Computed values

α-Ti (P63/mmc), 8 GPa by DFT (PBE) → volume 16 Å^3/atom [experiment: Ti (P63/mmc) at ambient pressure: volume 17.66 Å³/atom (diffraction)]
As (Pm-3m) by DFT (PBE) → volume 21 Å^3/atom [experiment: As (R-3m): volume 21.52 Å³/atom (299 K, diffraction)]
WMoO6 (P4mm) by DFT (PBE) → volume 14 Å^3/atom
wurtzite InN by rev-vdW-DF2 → volume 16 Å^3/atom [experiment: volume 15.39 Å³/atom (diffraction)]
rutile-type O2Si, 4 GPa by DFT (PBEsol) → volume 8 Å^3/atom [experiment: O2Si (P42/mnm) at ambient pressure: volume 7.77 Å³/atom (300 K, diffraction)]
Al2NP (P3m1), under biaxial strain of +1% in the (0001) plane by r2SCAN meta-GGA → volume 15 Å^3/atom
cubic TiS2 (Fd-3m), at 4 GPa by DFT (PBE) → volume 18 Å^3/atom [experiment: TiS2 (C2/m) at ambient pressure: volume 39.12 Å³/atom (diffraction)]
IMn2P (Cm) by MACE-MPA-0 (machine-learned potential) (remark: doubtful) → volume 21 Å^3/atom
Al2MoNbNi4 (P4/mmm) by AM05 → volume 13 Å^3/atom
Al2S4Zn (Fd-3m), uniaxially strained by +0.8% along [110] by DFT (PBE) → volume 18 Å^3/atom [experiment: unstrained Al2S4Zn (Fd-3m): volume 17.88 Å³/atom (diffraction)]
AgCuCl2 (R-3m), at 16 GPa by PET-OMat-S (machine-learned potential) → volume 16 Å^3/atom
TaSbO5 (Amm2) by SevenNet-l3i5 (machine-learned potential) → volume 14 Å^3/atom
bcc Ta by DFT (PBE) → volume 18 Å^3/atom [experiment: volume 18.01 Å³/atom (diffraction)]
ordered In0.5Ga0.5S (P-3m1) by PET-OMAD-S+D3(BJ) (machine-learned potential) → volume 22 Å^3/atom
C4Hf3W (R-3m) by SevenNet-0 (machine-learned potential) → volume 12 Å^3/atom
As3Ga2In (P3m1) by PET-OMat-S (machine-learned potential) → volume 26 Å^3/atom
CeOTe (F-43m) by DFT (PBE) → volume 25 Å^3/atom
ordered Zr0.25Ti0.75O2 (C222), uniaxially strained by -1% along [001] by GFN1-xTB (tight binding) → volume 11 Å^3/atom
cubic O3SnSr by DFT (PBEsol) → volume 13 Å^3/atom [experiment: O3SnSr (Pnma): volume 13.13 Å³/atom (diffraction)]
cubic perovskite O3RuSr by DFT (PBEsol) (remark: not the ground state) → volume 12 Å^3/atom [experiment: O3RuSr (Pnma): volume 12.08 Å³/atom (diffraction)]
klockmannite CuSe, under biaxial strain of +0.75% in the (0001) plane by DFT (PBE) → volume 21 Å^3/atom [experiment: unstrained CuSe (P63/mmc): volume 19.31 Å³/atom (diffraction)]
NbO4Sc (P21) by DFT (PBEsol) → volume 11 Å^3/atom
Sc5In2N7 (C2/m), C2/m order with 33% unlike pairs by DFT (PBE) → volume 12 Å^3/atom
Ni2PdPtSi4 (Pm), uniaxially strained by +1.5% along [010] by DFT (PBEsol) → volume 13 Å^3/atom
ordered In0.5Ga0.5N (P3m1) by DFT-LDA → volume 13 Å^3/atom
In2N4ScY (Pmmm), uniaxially strained by +3% along [001] by DFT (PBE) → volume 14 Å^3/atom
AlGa5Sb6 (P3m1) by PET-OMAD-S (machine-learned potential) → volume 29 Å^3/atom
NiSi (Pmmn), 8 GPa by GFN1-xTB (tight binding) (remark: doubtful: it relaxed to a cell whose proportions differ from the given one's by over 8%) → volume 13 Å^3/atom [experiment: NiSi (Pnma) at ambient pressure: volume 12.09 Å³/atom (diffraction)]
CdZnSi2O6 (R3), +3% biaxial strain in the (0001) plane by r2SCAN meta-GGA → volume 10 Å^3/atom
cubic GeO3Ti by DFT (PBE) → volume 12 Å^3/atom
CuErSn (F-43m) by SevenNet-0 (machine-learned potential) → volume 22 Å^3/atom
MnNPSn (P3m1) by MACE-MPA-0 (machine-learned potential) → volume 17 Å^3/atom